Pt₉WMg₂ [P4/mmm] by DFT-r2SCAN => mean atomic volume 15.2 Å^3/atom
PdTh [Pnma] by DFT-r2SCAN => mean atomic volume 24.4 Å^3/atom; vs measured: volume 24.25 Å³/atom (diffraction)